Computed values

NiPtTi2Ge2 [R3m] was studied in DFT-LDA, where its ΔHf equals -0.82 eV atom⁻¹.

Mg4Te5O3 [R3] was studied in DFT (PBEsol) (remark: doubtful: the cell and its end members may not have kept one structure), where its enthalpy of mixing ΔH_mix from the Pa-3 end members MgO2 and MgTe2 equals 40.11 meV atom⁻¹.

Cr3Si-type Nb3Si (+3% (001) biaxial strain) was studied in DFT (PBEsol), where its mean atomic volume equals 16.9 Å3/atom. Measurements on unstrained Nb3Si (Pm-3m) find a volume of 18.79 Å³/atom (diffraction).

Sr3InO [Pm-3m] was studied in DFT (PBEsol), where its ΔHf equals -1.34 eV atom⁻¹.

Within r2SCAN meta-GGA, PtPd2Cs2Se4 [Fmmm] (+0.75% (010) biaxial strain) is found to have a lowest optical phonon frequency at Γ (imaginary shown as negative) of 43.97 cm⁻¹, a one-third of the trace of the high-frequency dielectric tensor of 6.369 and an isotropically averaged refractive index n(λ → ∞) of 2.524.

NbRb2O3F [I4mm] was studied in vdW-DF3-opt1, where its calculated direct gap Eg,dir equals 2.486 eV.

Within r2SCAN meta-GGA, Nb3B4 [Immm] (-2.4% equibiaxial strain in (100), other strain components zero) (remark: without LO-TO splitting) is found to have a top zone-centre optical mode of 831 cm⁻¹.

MoK2F5 [P4/mmm] was studied in TASK (remark: not the ground state; doubtful), where its reciprocal of the direction-averaged inverse hole effective mass equals 2.789 m_0.

Within DFT (PBEsol), RuV2TiN2 [Imm2] (remark: without LO-TO splitting) is found to have a top zone-centre optical mode of 694 cm⁻¹.

Within HSE06 hybrid DFT, Ga4Pb [I4/m] is found to have a ΔHf of 0.08 eV atom⁻¹.

Within HSE06 hybrid DFT, Al4Ga3ZnSr2 [P-4m2] (using the La2ZnGa3Al4 cell parameters) is found to have an average DOS within approximately ±0.2 eV of the Fermi level of 0.157 states/eV per atom.

InHg2AgS4 [I-42m] was studied in r2SCAN meta-GGA, where its length of lattice vector a equals 5.911 angstrom, its unit cell dimension c equals 11.59 angstrom, its D_calc equals 6.166 g/cm^3, its mean nearest-neighbour distance equals 2.513 angstrom and its average distance d_avg from S to the 4 nearest atoms equals 2.544 angstrom.

Within DFT-LDA, In2Al2PAsSb2 [Cm] is found to have a mean atomic volume of 27.1 Å3/atom.

Within SCAN+rVV10, Al7P2As2Sb3 [I-4m2] is found to have a mean atomic volume of 24.6 Å3/atom.

Within B1WC, HgSnCl6 [R-3] is found to have a calculated direct gap Eg,dir of 2.727 eV.

Within r2SCAN+D3(BJ)-ATM, SnPd5Se2 [I4/mmm] (-1.5% (001) biaxial strain) is found to have a mean atomic volume of 17.9 Å3/atom.